DFT results

Compound, Symmetry, System, Functional, Remark, Total magnetic moment per atom [μB per atom], observed
Pd₄Cr(001) surface, I4/m, 3.9 Å thick layer, r2SCAN+SOC, not the ground state, 0.71, -
FeGeO₃ clinopyroxene(001) surface, -, 10.0 Å thick layer, HSE12, -, 0.80, -
Au₄MnY, -, "(110)-oriented film, thickness ~8 Å, Cu replacing the outermost Au atoms", DFT-PBEsol, -, 0.70, -
InCu₂Nd(110) surface, Fm3̄m, 4.7 Å thick layer, DFT (r2SCAN), -, 1.01, -
MnPbMg₂O₆, R3, -, DFT (r2SCAN), -, 0.30, -
Sc3MnCu2Pb3, Amm2, -, DFT-PBEsol, -, 0.43, -
SnTiZr(100) surface, I4/mmm, 4.0 Å thick layer, HISS, doubtful, 0.60, -
CrSb₃Se₆S₂, C2/m, -, mBEEF, -, 0.18, -
Mn4AlZn3, Im-3m, -, DFT-PBEsol, -, 1.27, -
VEuO₄, I4₁/a, -, hybrid DFT (HSE06), -, 1.00, -
GaFeMn(110) surface, I4mm, 3.7 Å thick layer, DFT (r2SCAN), -, 2.32, -
cotunnite-type MnF₂(001) surface, -, 10.3 Å thick layer, DFT-PBEsol, not the ground state, 1.67, -
CrLiSe₂, P3̄m1, -, hybrid DFT (HSE06), -, 0.75, -
Pb₂RuCaO₆, P2₁/c, -, mBEEF, -, 0.20, -
LaPtAs, -, "(110) film, about 7 Å thick (on the ordered crystal's own axes), with Gd for the outermost La", DFT-PBEsol, -, 0.94, -
Pd₂Co₆Fe, C2/m, -, SCAN+rVV10, -, 1.65, -
Ni₂PdCo(100) surface, I4̄m2, 7.1 Å thick layer, hybrid DFT (HSE06), "doubtful: the cells may be in different spin or electronic states, so their differences needn't come from the stated change", 1.08, -
Mn2CrCGe, I4/mcm, -, DFT (r2SCAN), -, 1.11, -
MnScCsBr₆(112̄0) surface, P312, 3.4 Å thick layer, DFT (r2SCAN), -, 0.56, -
L21 GaRu₂Mn(110) surface, -, 6.3 Å thick layer, DFT (r2SCAN), not the ground state, 0.70, -
CoFe₄Si, -, "(101)-oriented film, thickness ≈ 11 Å, indices referred to the ordered cell", hybrid DFT (HSE06), -, 2.11, -
GaAlNi₅Mn, Fmm2, -, DFT (LDA), -, 0.49, -
MnB, Cmcm, -, HSEsol, -, 1.30, "saturation moment per atom = 0.77 μB (10 K, vibrating-sample magnetometry)"
pyrite CoS₂, -, -, DFT (r2SCAN), -, 0.33, saturation moment per atom = 0.28 μB (ground state)